When In3Ga3PSb5 (space group Pm) (+2.4% uniaxial strain along [001], other dimensions held) is calculated with r²SCAN, the calculated band gap is 0.00 eV.
When trigonal Co4Pd3Ni3 (space group P3m1) is calculated with r²SCAN, the net magnetization is 1.11 μB/atom.
When tetragonal Gd3S2F4 (space group I4/mmm) (uniaxial strain ∥ [001]: +1.5%) is calculated with PBEsol, the spin polarization P close to the Fermi level is -97.85 %, the largest local spin magnetic moment μ_spin is 6.769 μB, the elastic strain energy is 1.267 meV atom⁻¹ and the uniaxial stress (tension positive) is 1.680 GPa.
When Ba5BiAsO2 (space group Cm) is calculated with r²SCAN, the volume is 33.1 Å^3/atom.
We ran PBEsol on orthorhombic Cu3Ni3Cd2 (space group Pmmm) and found that its minimum optical phonon frequency ω_min at the Γ point (imaginary modes negative) is 96.37 cm-1.
When Cd3SeTe2 (space group C2) (on the lattice of Hg3SeTe2) is calculated with PBEsol, the G_Hill is 18.06 GPa, the Hill-averaged Young's modulus is 48.27 GPa, the Poisson's ratio (Voigt–Reuss–Hill average) is 0.336, the polycrystalline longitudinal sound velocity is 3.347 km s⁻¹, the transverse elastic wave velocity in the polycrystal is 1.662 km s⁻¹ and the Debye temperature from elastic constants is 182.0 K.
We ran PBEsol+D3+SOC on CBrN (space group I4mm) and found that its calculated minimum direct band gap is 5.241 eV.
Experimentally, ZnCu2GeSe4 (I-42m) has a volume of 21.73 Å³/atom (diffraction). When kesterite ZnCu2GeSe4 is calculated with HSE06, the volume is 22.1 Å^3/atom.
When tetragonal FeRu6Zn (space group P4/mmm) is calculated with MACE-MPA-0 (machine-learned potential), the volume is 13.6 Å^3/atom.
When triclinic ordered MgTe0.25Se0.25S2.5 (space group P-1) (at 1 GPa) is calculated with HSE06, the calculated band gap is 0.00 eV.
We ran rev-vdW-DF2 on trigonal Sc2ZnGeO5 (space group P3m1) and found that its hole eff. mass (directional harmonic avg.) is 2.068 m_e and its median optical transition energy E_med is 6.061 eV.
When hexagonal FeCo3Ni3 (space group P6_3/m) ((0001) plane strained biaxially by -1.2%) is calculated with PBEsol, the strain component in the direction normal to (0001) is 0.698 %.